Simulation summary

Task: estimate the PBEsol on HSE06 bands + SOC result for SiGe (P-6m2) (remark: doubtful).
Answer: μ_n (directional avg., T = 300 K) 252.8 cm2/V·s, 300 K electron mobility parallel to the basal plane 273.6 cm2/V·s, electron mobility parallel to c at 300 K 211.3 cm2/V·s, 300 K electron mobility averaged within the strain plane 273.6 cm2/V·s, μ_n (300 K, normal to strain plane) 211.3 cm2/V·s and one-third of the trace of the hole mobility tensor at 300 K 4565 cm2/V·s

Task: estimate the PBEsol on HSE06 bands + SOC result for Li2BaSrAs2 (P-3m1).
Answer: μ_n (directional avg., T = 300 K) 33.97 cm2/V·s, 300 K electron mobility parallel to the basal plane 44.47 cm2/V·s, electron mobility parallel to c at 300 K 12.97 cm2/V·s, one-third of the trace of the hole mobility tensor at 300 K 79.68 cm2/V·s, basal-plane hole mobility at 300 K 72.05 cm2/V·s and μ_h (∥ c, 300 K) 94.92 cm2/V·s

Task: estimate the PBEsol on HSE06 bands + SOC result for YGaSe3 (R3m).
Answer: μ_n (directional avg., T = 300 K) 318.9 cm2/V·s, 300 K electron mobility parallel to the basal plane 344.2 cm2/V·s, electron mobility parallel to c at 300 K 268.5 cm2/V·s, one-third of the trace of the hole mobility tensor at 300 K 32.31 cm2/V·s, basal-plane hole mobility at 300 K 44.44 cm2/V·s and μ_h (∥ c, 300 K) 8.045 cm2/V·s

Task: estimate the PBEsol on HSE06 bands + SOC result for ScInAl2N4 (R3m) (+1.5% isotropic strain within the (0001) plane).
Answer: μ_n (directional avg., T = 300 K) 127.2 cm2/V·s, 300 K electron mobility averaged within the strain plane 140.6 cm2/V·s, μ_n (300 K, normal to strain plane) 100.4 cm2/V·s, one-third of the trace of the hole mobility tensor at 300 K 85.85 cm2/V·s, mean mobility of holes parallel to the strained plane at 300 K 39.21 cm2/V·s and component of the hole mobility tensor normal to the strained plane at 300 K 179.1 cm2/V·s

Task: estimate the PBEsol on HSE06 bands + SOC result for BeZnSe2 (R3m) (under uniaxial strain of +1% in the [0001] direction).
Answer: μ_n (directional avg., T = 300 K) 195.0 cm2/V·s, μ_e along the stress axis at 300 K 229.1 cm2/V·s, electron mobility μ_e at 300 K averaged over directions normal to the stress axis 178.0 cm2/V·s, one-third of the trace of the hole mobility tensor at 300 K 125.8 cm2/V·s, hole mobility parallel to the applied stress at 300 K 50.59 cm2/V·s and average hole mobility perpendicular to the stress at 300 K 163.3 cm2/V·s

Q: What does PBEsol on HSE06 bands + SOC give for chalcopyrite ZnSnN2 (I-42d) (under uniaxial strain of -1% in the [001] direction)?
A: The μ_n (directional avg., T = 300 K) is 2418 cm2/V·s, the μ_e along the stress axis at 300 K is 2467 cm2/V·s, the electron mobility μ_e at 300 K averaged over directions normal to the stress axis is 2393 cm2/V·s, the one-third of the trace of the hole mobility tensor at 300 K is 64.58 cm2/V·s, the hole mobility parallel to the applied stress at 300 K is 67.75 cm2/V·s and the average hole mobility perpendicular to the stress at 300 K is 62.99 cm2/V·s.
In experiments on ZnSnN2 (amorphous), the electron mobility is 0.988 cm²/(V s) (film, Hall mobility, n-type, annealed at 300 °C, X-ray amorphous with 5-10 nm crystallites, Hall effect).

Task: estimate the PBEsol on HSE06 bands + SOC result for InGa3N4 (Amm2) (+1% isotropic strain within the (001) plane).
Answer: μ_n (directional avg., T = 300 K) 2411 cm2/V·s, 300 K electron mobility averaged within the strain plane 2414 cm2/V·s, μ_n (300 K, normal to strain plane) 2406 cm2/V·s, one-third of the trace of the hole mobility tensor at 300 K 100.2 cm2/V·s, mean mobility of holes parallel to the strained plane at 300 K 115.3 cm2/V·s and component of the hole mobility tensor normal to the strained plane at 300 K 70.01 cm2/V·s

Task: estimate the PBEsol on HSE06 bands + SOC result for ZnTiN2 (I-42d) (+1.5% biaxial strain in the (001) plane).
Answer: μ_n (directional avg., T = 300 K) 180.0 cm2/V·s, 300 K electron mobility averaged within the strain plane 185.1 cm2/V·s, μ_n (300 K, normal to strain plane) 169.8 cm2/V·s, one-third of the trace of the hole mobility tensor at 300 K 36.70 cm2/V·s, mean mobility of holes parallel to the strained plane at 300 K 37.89 cm2/V·s and component of the hole mobility tensor normal to the strained plane at 300 K 34.34 cm2/V·s

Task: estimate the PBEsol on HSE06 bands + SOC result for MgZnO2 (R-3m).
Answer: μ_n (directional avg., T = 300 K) 230.3 cm2/V·s, 300 K electron mobility parallel to the basal plane 218.2 cm2/V·s and electron mobility parallel to c at 300 K 254.6 cm2/V·s

Q: What does PBEsol on HSE06 bands + SOC give for GeSiN2O (Cm) (+1% isotropic strain within the (001) plane)?
A: The μ_n (directional avg., T = 300 K) is 204.7 cm2/V·s, the 300 K electron mobility averaged within the strain plane is 195.8 cm2/V·s and the μ_n (300 K, normal to strain plane) is 222.6 cm2/V·s.

Q: What does PBEsol on HSE06 bands + SOC give for ScAl2N3 (I-4m2) (under uniaxial strain of +1% in the [001] direction)?
A: The μ_n (directional avg., T = 300 K) is 465.5 cm2/V·s, the μ_e along the stress axis at 300 K is 435.3 cm2/V·s, the electron mobility μ_e at 300 K averaged over directions normal to the stress axis is 480.6 cm2/V·s, the one-third of the trace of the hole mobility tensor at 300 K is 29.66 cm2/V·s, the hole mobility parallel to the applied stress at 300 K is 34.64 cm2/V·s and the average hole mobility perpendicular to the stress at 300 K is 27.17 cm2/V·s.

Q: What does PBEsol on HSE06 bands + SOC give for GeSi3 (Cmcm) (remark: doubtful)?
A: The μ_n (directional avg., T = 300 K) is 896.5 cm2/V·s, the 300 K electron mobility averaged within the strain plane is 883.0 cm2/V·s, the μ_n (300 K, normal to strain plane) is 923.5 cm2/V·s, the one-third of the trace of the hole mobility tensor at 300 K is 968.3 cm2/V·s, the mean mobility of holes parallel to the strained plane at 300 K is 931.7 cm2/V·s and the component of the hole mobility tensor normal to the strained plane at 300 K is 1041 cm2/V·s.

Task: estimate the PBEsol on HSE06 bands + SOC result for MgCdSeTe (R3m) (at 1 GPa) (remark: doubtful).
Answer: μ_n (directional avg., T = 300 K) 472.1 cm2/V·s and 300 K electron mobility parallel to the basal plane 464.2 cm2/V·s

Q: What does PBEsol on HSE06 bands + SOC give for CdI2-type HfS2?
A: The μ_n (directional avg., T = 300 K) is 28.57 cm2/V·s, the 300 K electron mobility parallel to the basal plane is 36.82 cm2/V·s, the electron mobility parallel to c at 300 K is 12.06 cm2/V·s, the one-third of the trace of the hole mobility tensor at 300 K is 21.78 cm2/V·s, the basal-plane hole mobility at 300 K is 9.007 cm2/V·s and the μ_h (∥ c, 300 K) is 47.32 cm2/V·s.

Task: estimate the PBEsol on HSE06 bands + SOC result for 4H-SnS2 (+2.25% [1-100]/[0001] shear strain).
Answer: μ_n (directional avg., T = 300 K) 89.77 cm2/V·s
Measurements on unstrained SnS2 (P-3m1) find an electron mobility of 51.5 cm²/(V s) (295 K, Hall mobility, highest value in a review's table).

Q: What does PBEsol on HSE06 bands + SOC give for MgZn2S3 (I-4m2) (remark: doubtful)?
A: The μ_n (directional avg., T = 300 K) is 340.1 cm2/V·s, the 300 K electron mobility parallel to the basal plane is 337.5 cm2/V·s, the electron mobility parallel to c at 300 K is 345.2 cm2/V·s, the one-third of the trace of the hole mobility tensor at 300 K is 24.53 cm2/V·s, the basal-plane hole mobility at 300 K is 25.01 cm2/V·s and the μ_h (∥ c, 300 K) is 23.56 cm2/V·s.

Task: estimate the PBEsol on HSE06 bands + SOC result for CuPt-ordered InAlP2 (R3m) (-1% uniaxial strain along [0001]).
Answer: μ_n (directional avg., T = 300 K) 307.8 cm2/V·s, μ_e along the stress axis at 300 K 327.1 cm2/V·s, electron mobility μ_e at 300 K averaged over directions normal to the stress axis 298.1 cm2/V·s, one-third of the trace of the hole mobility tensor at 300 K 167.5 cm2/V·s and average hole mobility perpendicular to the stress at 300 K 219.4 cm2/V·s
As measured, Al0.5In0.5P (alloy, F-43m) has an electron mobility of 400 cm²/(V s) (1e+17 carriers per cm³, 300 K, n-type, Se-doped).

Task: estimate the PBEsol on HSE06 bands + SOC result for GaSiCN (P3m1).
Answer: μ_n (directional avg., T = 300 K) 975.9 cm2/V·s, 300 K electron mobility parallel to the basal plane 939.9 cm2/V·s, electron mobility parallel to c at 300 K 1048 cm2/V·s, one-third of the trace of the hole mobility tensor at 300 K 85.41 cm2/V·s, basal-plane hole mobility at 300 K 101.3 cm2/V·s and μ_h (∥ c, 300 K) 53.56 cm2/V·s

Q: What does PBEsol on HSE06 bands + SOC give for hexagonal InN (under uniaxial strain of +1.5% in the [1-100] direction)?
A: The μ_n (directional avg., T = 300 K) is 5999 cm2/V·s, the μ_e along the stress axis at 300 K is 6044 cm2/V·s, the electron mobility μ_e at 300 K averaged over directions normal to the stress axis is 5976 cm2/V·s, the one-third of the trace of the hole mobility tensor at 300 K is 76.88 cm2/V·s, the hole mobility parallel to the applied stress at 300 K is 45.77 cm2/V·s and the average hole mobility perpendicular to the stress at 300 K is 92.44 cm2/V·s.
Experiment gives unstrained InN (wurtzite, P63mc) an electron mobility of 3200 cm²/(V s) and a hole mobility of 30 cm²/(V s) (300 K).

Q: What does PBEsol on HSE06 bands + SOC give for GaAlP2 (R3m) (+1.5% biaxial strain in the (0001) plane)?
A: The μ_n (directional avg., T = 300 K) is 271.8 cm2/V·s, the 300 K electron mobility averaged within the strain plane is 298.7 cm2/V·s, the μ_n (300 K, normal to strain plane) is 218.0 cm2/V·s and the mean mobility of holes parallel to the strained plane at 300 K is 91.79 cm2/V·s.

Q: What does PBEsol on HSE06 bands + SOC give for RbKLi2Te2 (P4mm)?
A: The μ_n (directional avg., T = 300 K) is 97.70 cm2/V·s, the 300 K electron mobility parallel to the basal plane is 98.78 cm2/V·s and the electron mobility parallel to c at 300 K is 95.54 cm2/V·s.

Q: What does PBEsol on HSE06 bands + SOC give for LiScPtSi (F-43m) (-1% isotropic strain within the (001) plane)?
A: The μ_n (directional avg., T = 300 K) is 58.18 cm2/V·s, the 300 K electron mobility averaged within the strain plane is 67.63 cm2/V·s and the μ_n (300 K, normal to strain plane) is 39.28 cm2/V·s.

Task: estimate the PBEsol on HSE06 bands + SOC result for AlB3N4 (Pm) (-1% uniaxial strain along [001]).
Answer: μ_n (directional avg., T = 300 K) 89.02 cm2/V·s, μ_e along the stress axis at 300 K 61.40 cm2/V·s, electron mobility μ_e at 300 K averaged over directions normal to the stress axis 102.8 cm2/V·s, one-third of the trace of the hole mobility tensor at 300 K 36.45 cm2/V·s, hole mobility parallel to the applied stress at 300 K 51.99 cm2/V·s and average hole mobility perpendicular to the stress at 300 K 28.69 cm2/V·s

Task: estimate the PBEsol on HSE06 bands + SOC result for CdAlSbTe (R3m).
Answer: μ_n (directional avg., T = 300 K) 2233 cm2/V·s, 300 K electron mobility parallel to the basal plane 2341 cm2/V·s, electron mobility parallel to c at 300 K 2018 cm2/V·s, one-third of the trace of the hole mobility tensor at 300 K 292.1 cm2/V·s, basal-plane hole mobility at 300 K 372.4 cm2/V·s and μ_h (∥ c, 300 K) 131.3 cm2/V·s